First-principles data

K2 Mg1 Si1 Te4 [I-4] by PBE0+SOC → calculated bandgap energy 2.99 eV
Al4 As2 Ga1 N3 [C2] by HSE06 → calculated bandgap energy 1.75 eV
Sc1 Ta1 Y1 [I4mm] by MS-PBEl → calculated bandgap energy 0.00 eV
Mo4 Pt1 [R-3m] by HSE06 → calculated bandgap energy 0.00 eV
Cd2 N2 Sr1 [P-3m1] by HSEsol → calculated bandgap energy 0.50 eV
Al1 Rh1 Ta1 [Imma], lattice fixed to that of TaCuAl by HSE06 → calculated bandgap energy 0.00 eV
Ga3 In3 La2 Sc4 [I4/mmm] by HSE06 → calculated bandgap energy 0.00 eV
Br5 Ni1 Rb2 [I4mm], lattice fixed to that of Cs2NiBr5 by HSE06 → calculated bandgap energy 1.13 eV
PtTe5 [Cmmm], at 1.5 GPa by optPBE-vdW → calculated bandgap energy 0.00 eV
As3 Ga4 N1 [Amm2], lattice fixed to that of Al4NAs3 by HSE03 → calculated bandgap energy 0.00 eV
Al3 Ni1 Ru2 [P-3m1], +1.5% (0001) biaxial strain by HSE06 → calculated bandgap energy 0.00 eV
B1 Pt1 [Pnma], lattice fixed to that of NiB by HSE06 → calculated bandgap energy 0.00 eV
Ba2SrCu6Ga3 [C2/m] by HSE06 → calculated bandgap energy 0.00 eV
P1 S3 Tl1 [Immm], lattice fixed to that of CsPS3 by SCAN+rVV10 → calculated bandgap energy 2.15 eV
Ca1 In2 O4 [Cmcm] by r2SCAN+D3(BJ) → calculated bandgap energy 2.41 eV; vs experiment: Ca1 In2 O4 (Pnma): band gap = 3.2 eV (powder, approximate, RuO2-loaded photocatalyst)
BeCu2Cl4 [I-42m], at 8 GPa by LDA → calculated bandgap energy 1.98 eV
Ba2 La1 Nb1 O6 [C2/m], +2% uniaxial strain parallel to [010] by DD-RSH-CAM+SOC → calculated bandgap energy 5.74 eV
F6 Li2 Pb1 [P-31m] by PBEsol → calculated bandgap energy 3.13 eV
Mg4ZnO5 [Immm], at 8 GPa by B3LYP → calculated bandgap energy 5.93 eV
Cd1 H2 O2 [Cm] by DD-r2SCANH → calculated bandgap energy 5.03 eV; vs experiment: Cd1 H2 O2 (P-3m1): band gap = 4.45 eV (nanostructure, 40 nm, optical absorption)
Cu1 Pt1 [P4/mmm] by HSE06 → calculated bandgap energy 0.00 eV
As1 Br1 Zn2 [I-42d], lattice fixed to that of Zn2PBr by r2SCAN+rVV10 → calculated bandgap energy 1.84 eV
In2AlGa3As6 [P1], on the lattice of In2AlGa3P6 by PBE0 → calculated bandgap energy 2.51 eV
H4 P3 Ra4 Sb1 [R3m] by DD-PBE0 → calculated bandgap energy 1.64 eV